DFT results

Calculations on ordered WSe1.5S0.5 (space group Cm) with GFN1-xTB (tight binding) yield an atomic volume of 18 A^3/atom.
With GFN1-xTB (tight binding), we obtain for Ga2Al2NAs3 (space group Cm) an atomic volume of 20 A^3/atom.
With GGA-PBE, we obtain for LaNO4 (space group I4_1/amd) an atomic volume of 13 A^3/atom.
With PET-OMat-S (machine-learned potential), we obtain for NiCu2 (space group Immm) an atomic volume of 11 A^3/atom.
With SCAN, we obtain for Mg4AsBr3Cl2 (space group P-62m) an atomic volume of 26 A^3/atom.
Calculations on LaCe7 (space group Fm-3m) with GGA-PBEsol yield an atomic volume of 25 A^3/atom.
With SevenNet-0 (machine-learned potential), we obtain for TiSe (space group Pnma) an atomic volume of 18 A^3/atom. As measured, it has a volume of 17.56 Å³/atom (diffraction).
Calculations on FeSb2 (space group Pnnm) with MACE-MPA-0 (machine-learned potential) yield an atomic volume of 20 A^3/atom. Experimentally, it has a volume of 20.94 Å³/atom (diffraction).
Calculations on Si2GeO6 (space group C222) with SevenNet-l3i5 (machine-learned potential) yield an atomic volume of 15 A^3/atom.
With PET-OMat-S (machine-learned potential), we obtain for CoAl (space group C2/m) an atomic volume of 12 A^3/atom.
Calculations on thortveitite-type Cd2As2O7 with SevenNet-0 (machine-learned potential) yield an atomic volume of 15 A^3/atom. In the lab, Cd2As2O7 (C2/m) shows a volume of 13.55 Å³/atom (293 K, diffraction).
Calculations on LiScTe4 (space group P21/c) with GGA-PBEsol yield an atomic volume of 28 A^3/atom.
Calculations on Ga3Al3Sb2P4 (space group Cm) with PET-OMAD-S (machine-learned potential) yield an atomic volume of 23 A^3/atom.
With PET-OMat-S (machine-learned potential), we obtain for Pb6CdHgSe2Te6 (space group Imm2) an atomic volume of 35 A^3/atom.
With GGA-PBE, we obtain for ordered Ge0.375Sn0.25Si0.375 (space group Cm) an atomic volume of 27 A^3/atom.
With GGA-PBEsol, we obtain for PdSeS (space group P21/c) an atomic volume of 20 A^3/atom.
Calculations on cristobalite-type BPO4 with MACE-MPA-0 (machine-learned potential) yield an atomic volume of 11 A^3/atom. Measurements on it find a volume of 10.38 Å³/atom (diffraction).
Calculations on Li8Ag4BiSb3 (space group P-43m) with GGA-PBEsol yield an atomic volume of 18 A^3/atom.
Calculations on ordered Mg0.2Zn0.8S (space group I-4) with MACE-MPA-0 (machine-learned potential) yield an atomic volume of 21 A^3/atom.
Calculations on FeAg (space group P4/mmm) with GGA-PBE yield an atomic volume of 15 A^3/atom.
Calculations on TiN with GGA-PBE yield an atomic volume of 10 A^3/atom. When it is measured, the volume is 9.51 Å³/atom (diffraction).
With GGA-PBEsol, we obtain for PbCrO4 (space group Cmmm) an atomic volume of 12 A^3/atom. As measured, PbCrO4 (P21/c) has a volume of 14.67 Å³/atom (diffraction).
Calculations on Zn6TeS2Se3 (space group C2) with PET-OMat-S (machine-learned potential) yield an atomic volume of 23 A^3/atom.
Calculations on Ge3N4 (space group P31c) with DFT-LDA yield an atomic volume of 12 A^3/atom.